Calculated properties

HLE17 run on VWS2Se2 (P-3m1) finished: net magnetic moment = 0.17 μB per atom
r2SCAN meta-GGA run on Ga3AlN2P2 (Pm) finished: lattice constant a = 4.883 Å, lattice constant b = 3.515 Å, lattice constant c = 7.127 Å, density = 4.427 g/cm³, mean distance to the nearest neighbour = 2.031 Å, β of the conventional cell = 90.20 °
r2SCAN meta-GGA run on TaAg3 (I4/mmm), using the TaPd3 cell parameters finished: elastic constant C13 = 229.8 GPa, elastic constant C33 = 287.0 GPa, elastic constant C44 = 98.17 GPa, Poisson's ratio (Hill average) = 0.414
DFT (PBEsol) run on Co2CrGaO6 (R3), under biaxial strain of -1.6% in the (0001) plane finished: volume = 8.8 Å³ per atom
DFT (PBEsol) run on P3Cl14Br (I4/m) finished: volume = 26.0 Å³ per atom
r2SCAN meta-GGA run on BaCrO4 (Pnma) finished: lattice constant a = 9.134 Å, lattice constant b = 5.529 Å, lattice constant c = 7.347 Å, density = 4.535 g/cm³, mean distance to the nearest neighbour = 1.833 Å [expt.: a = 9.117, b = 5.526, c = 7.335 Å (powder X-ray diffraction at ambient conditions, on the paper's own axes), density = 4.49 g/cm³ (orthorhombic)]
r2SCAN meta-GGA run on LiNaAl2Se4 (I-42m) finished: volume = 24.9 Å³ per atom
RPA@r2SCAN run on VSiO2 (R-3m) (remark: doubtful: it includes the strain energy of another functional's geometry) finished: formation energy = -1.78 eV per atom
SCAN+rVV10 run on UAgSn (P63/mmc) finished: calculated band gap = 0.00 eV
DFT (PBEsol) run on La2CoNiCu2Si4 (P4mm), under biaxial strain of +3% in the (110) plane, other dimensions fixed (remark: doubtful) finished: density of states within about 0.2 eV of the Fermi level = 0.565 states/eV per atom
r2SCAN meta-GGA run on chalcopyrite CuAlS2 finished: volume = 18.3 Å³ per atom [expt.: volume = 18.38 Å³/atom (diffraction)]
DFT (PBEsol) run on CoNi (Pnma) finished: formation energy = -0.01 eV per atom
PET-MAD-S 1.6+D3(BJ) (machine-learned potential) run on LiGaSe2 (I-42d) finished: bulk modulus = 40 GPa
r2SCAN+D4 run on CFN (Imm2) finished: volume = 16.0 Å³ per atom
r2SCAN meta-GGA run on Sc2NO (R-3m) finished: density of states within about 0.2 eV of the Fermi level = 0.273 states/eV per atom, mean Fermi velocity = 6.626 10⁵ m/s
EAM (force field) run on MgTa3Fe8 (R3m) finished: shear modulus (Hill average) = 89.73 GPa, Young's modulus (Hill average) = 234.3 GPa, elastic constant C11 = 323.4 GPa, elastic constant C12 = 142.0 GPa, elastic constant C13 = 135.7 GPa, elastic constant C33 = 332.8 GPa
mBJ run on t-Se, +4.5% [11-20]/[0001] shear strain (remark: doubtful: the result may owe much to the strain of another method's geometry) finished: onset of strong absorption (10 per μm) = 2.614 eV
AM05 run on La3RuSi (Pm-3m) finished: calculated band gap = 0.00 eV
OFR2 run on Ag2BiF8 (C2/m) finished: density of states within about 0.4 eV of the Fermi level = 0.371 states/eV per atom
PBEsol+D3(BJ) run on C2H4S2 (Pna21) finished: mean electron effective mass = 2.40 electron masses
rev-vdW-DF2 run on GaBr2 (Cm) (remark: doubtful: two programs disagree under rev-vdW-DF2) finished: mean electron effective mass = 0.76 electron masses
GW (G0W0@HSE06) run on Zn2Sb2O7 (C2/m), uniaxial [001] strain of +2.4%, laterally clamped finished: calculated smallest direct gap = 4.381 eV
HSE06 hybrid DFT run on PbVF6 (R-3m) finished: net magnetic moment = 0.12 μB per atom
r2SCAN meta-GGA run on Pd9CuSn2 (P4/mmm), -2% uniaxial strain parallel to [110] finished: lattice constant a = 3.947 Å, lattice constant c = 11.88 Å, density = 11.30 g/cm³, mean distance to the nearest neighbour = 2.745 Å, shortest distance from Sn to its first shell of neighbours = 2.765 Å, longest distance from Sn to its first shell of neighbours = 2.858 Å
HSE06 hybrid DFT run on Cu2CdSiS2Se2 (Fmm2) finished: formation energy = -0.58 eV per atom
HSE06 hybrid DFT run on NiFe3O6 (Cmmm) (remark: not the ground state) finished: density of states within about 0.2 eV of the Fermi level = 0.102 states/eV per atom, spin polarisation near the Fermi level = -100 %, largest spin moment on one atom = 2.625 μB
DFT (PBEsol) run on YCuS2 (Pnma) finished: formation energy = -1.44 eV per atom
rev-vdW-DF2 run on Ga5Al3Te3Se5 (P3m1), under an applied pressure of 2 GPa finished: calculated band gap = 0.38 eV
DFT (PBEsol) run on CaSnBi2O8 (Cmmm) finished: formation energy = -1.49 eV per atom
r2SCAN+D3(BJ) run on C20H18 (C2), under an applied pressure of 3 GPa finished: lowest optical phonon at the zone centre (negative if imaginary) = 69.44 cm⁻¹
vdW-DF-cx run on 6R-TaS2 (R3m), -4.5% biaxial strain in the (0001) plane finished: density of states within about 0.2 eV of the Fermi level = 0.540 states/eV per atom
DFT-LDA run on C8H9NOS (P-1) finished: calculated band gap = 3.35 eV